Calculations on Cs4PbSb4Sn3 (space group P3m1, no. 156) with r²SCANh yield a calculated smallest valence-to-conduction band gap at the same k-point of 0.632 eV.
With PET-MAD-S 1.6 (machine-learned potential), we obtain for Al2Se3 (space group Cc, no. 9) ((001) in-plane biaxial strain of -2%) a volume of 24.5 Å^3/atom. Experiment gives unstrained Al2Se3 (Cc) a volume of 24.63 Å³/atom (diffraction).
With CAM-B3LYP, we obtain for ordered In0.4Al0.6P0.4Sb0.6 (space group R3m, no. 160) (pressure: 2 GPa) a calculated band gap of 3.02 eV.
Calculations on ScZnRhO4 (space group Imma) (+1.5% biaxial strain in the (100) plane) with evGW0@r²SCAN yield a calculated band gap of 2.38 eV.
With DFT (LDA), we obtain for LaAuZnP2 (space group P3m1) a volume of 19.7 Å^3/atom.
With DFT-PBEsol, we obtain for ordered AgGa0.5Al0.5S2 (space group I-4, no. 82) (remark: without LO-TO splitting) an ω_max(Γ) of 426 cm^-1.
Calculations on ordered AgIn0.5Ga0.5Se2 (space group I-4, no. 82) with vdW-DF3-opt2 yield a formation energy per atom of -0.38 eV per atom.
Calculations on ordered Al2Si0.5Ge1.5O7 (space group R-3m, no. 166) with DFT-PBEsol yield a harmonic mean of the directional hole effective masses of 1.084 m₀, a GH of 65.49 GPa, an aggregate Young's modulus Y (VRH) of 179.6 GPa, a C11 of 321.4 GPa and a C12 of 139.5 GPa.